{"formula": "cubic SbBS3", "sg": "P213", "case": "spin-unpolarized", "xc": "r²SCAN+rVV10", "formation energy from the elements [eV/atom]": -0.39}
{"formula": "weberite-type Ca2Sb2O7", "xc": "r2SCAN meta-GGA", "volume [A^3/atom]": 12.7, "measured": "Ca2Sb2O7 (Fd-3m): volume = 12.27 Å³/atom (diffraction)"}
{"formula": "trigonal NiHfTe4", "sg": "P-3m1", "xc": "r²SCAN+rVV10", "volume [A^3/atom]": 26.5}
{"formula": "GdZrO4", "sg": "P1", "xc": "r2SCAN meta-GGA", "ρ_calc [g cm⁻³]": 6.25, "energy relative to competing phases [meV atom⁻¹]": 81, "cohesive energy [eV/atom]": 6.88}
{"formula": "monoclinic Cs4ON10 (22-1) surface", "sg": "C2", "xc": "r²SCAN+rVV10", "remark": "perhaps lowered by a distortion", "surface energy per unit area [J/m²]": 0.27}
{"formula": "D019 Fe3Sn", "sg": "P63/mmc", "xc": "r2SCAN meta-GGA", "ρ_calc [g cm⁻³]": 8.39, "energy relative to competing phases [meV atom⁻¹]": 64, "cohesive energy [eV/atom]": 4.25, "electronic density of states at the Fermi level N(EF) [per eV per atom]": 0.56}
{"formula": "hexagonal Si2O3F2 (10-13) surface", "sg": "P6mm", "xc": "r2SCAN meta-GGA", "surface energy per unit area [J/m²]": 0.59}
{"formula": "monoclinic Ti3O5", "sg": "Cc", "xc": "r²SCAN+U", "calculated smallest direct band-gap energy Eg,dir [eV]": 0.85, "measured": "Ti3O5 (C2/m): band gap = 0.14 eV"}
{"formula": "rhombohedral C12N", "sg": "R-3", "xc": "HSE06 hybrid DFT", "calculated electronic band gap [eV]": 0.73}
{"formula": "Cr2Ge3O10", "sg": "Cm", "xc": "r²SCAN+rVV10", "formation energy from the elements [eV/atom]": -2.02}
{"formula": "triclinic Na3AgSn2(OH)2F10", "sg": "P1", "xc": "r2SCAN meta-GGA", "volume [A^3/atom]": 13.2}
{"formula": "orthorhombic TiVO4", "sg": "Cmmm", "xc": "r²SCAN+U", "volume [A^3/atom]": 10.1}
{"formula": "orthorhombic CoPd2TlH", "sg": "Pmmm", "xc": "r2SCAN meta-GGA", "G [GPa]": 46, "Young's modulus [GPa]": 124}
{"formula": "orthorhombic Sc2WN4", "sg": "Pnma", "xc": "r²SCAN+rVV10", "formation energy from the elements [eV/atom]": -1.50}
{"formula": "monoclinic La3Ag3Al2", "sg": "P21/m", "xc": "r2SCAN meta-GGA", "formation energy from the elements [eV/atom]": -0.38}
{"formula": "Ti3OsIr", "sg": "P4/mmm", "xc": "r²SCAN+DMFT at 600 K with a fixed double counting", "share of the density of states projected onto magnetic ions at the poorer gap edge in dynamical mean-field theory (0 if there is no gap or a wide band sets it) [%]": 0.00}
{"formula": "AgTiNbO5", "sg": "I4/mmm", "xc": "r2SCAN meta-GGA", "volume [A^3/atom]": 14.2}
{"formula": "YSbSe4", "sg": "C2/m", "xc": "r²SCAN+rVV10", "volume [A^3/atom]": 27.0}
{"formula": "trigonal Ge5OSe4", "sg": "P-3", "xc": "r2SCAN meta-GGA", "formation energy from the elements [eV/atom]": -0.42}
{"formula": "trigonal LiMgGaAlPbBi", "sg": "P3m1", "xc": "r2SCAN meta-GGA", "formation energy from the elements [eV/atom]": 0.04}
{"formula": "rhombohedral Ca4RuO6", "sg": "R-3c", "xc": "HSE06 hybrid DFT", "average altermagnetic spin splitting (HSE06) [eV]": 0.001}
{"formula": "monoclinic Ni7O8", "sg": "C2/m", "xc": "r²SCAN+U", "energy relative to competing phases [meV atom⁻¹]": 60}
{"formula": "triclinic Tl2InTaS5", "sg": "P-1", "xc": "r2SCAN meta-GGA", "calculated electronic band gap [eV]": 1.04}
{"formula": "PdHg2Sn", "sg": "Cmce", "xc": "r²SCAN+rVV10", "formation energy from the elements [eV/atom]": -0.11}
{"formula": "tetragonal Sr2FeGaAsO3", "sg": "P4/nmm", "xc": "DFT (PBEsol)", "highest magnetic moment on any atom [μB]": 1.06, "magnetization [T]": 0.00, "abs(P(EF)) [%]": 0.00, "ferromagnetic stabilization energy relative to the lowest competing magnetic order [meV per magnetic atom]": -24}
{"formula": "monoclinic FeHf2ZrN5", "sg": "C2/m", "xc": "r2SCAN meta-GGA", "calculated smallest direct band-gap energy Eg,dir [eV]": 0.88}
{"formula": "Cu3Ni4O7", "sg": "P1", "xc": "r²SCAN+U", "highest magnetic moment on any atom [μB]": 1.66, "magnetization [T]": 0.00, "ferromagnetic stabilization energy relative to the lowest competing magnetic order [meV per magnetic atom]": -94}
{"formula": "tetragonal MoMn3As3", "sg": "P4/nmm", "xc": "r²SCAN+rVV10", "total magnetic moment per atom [μB/atom]": 1.09}
{"formula": "rhombohedral LiCrO3", "sg": "R3c", "xc": "r2SCAN meta-GGA", "highest magnetic moment on any atom [μB]": 0.93, "magnetization [T]": 0.26, "abs(P(EF)) [%]": 100, "ferromagnetic stabilization energy relative to the lowest competing magnetic order [meV per magnetic atom]": 19}
{"formula": "trigonal Sc2Zr4O8Se2S", "sg": "P-3m1", "xc": "r²SCAN+rVV10", "G [GPa]": 48, "Young's modulus [GPa]": 122}
{"formula": "triclinic ZnFeAl2Te6", "sg": "P1", "xc": "r²SCAN+rVV10", "highest magnetic moment on any atom [μB]": 3.31, "magnetization [T]": 0.00, "ferromagnetic stabilization energy relative to the lowest competing magnetic order [meV per magnetic atom]": -96}
{"formula": "GaTiAsO6", "sg": "P21/c", "xc": "r²SCAN+rVV10", "calculated electronic band gap [eV]": 1.78}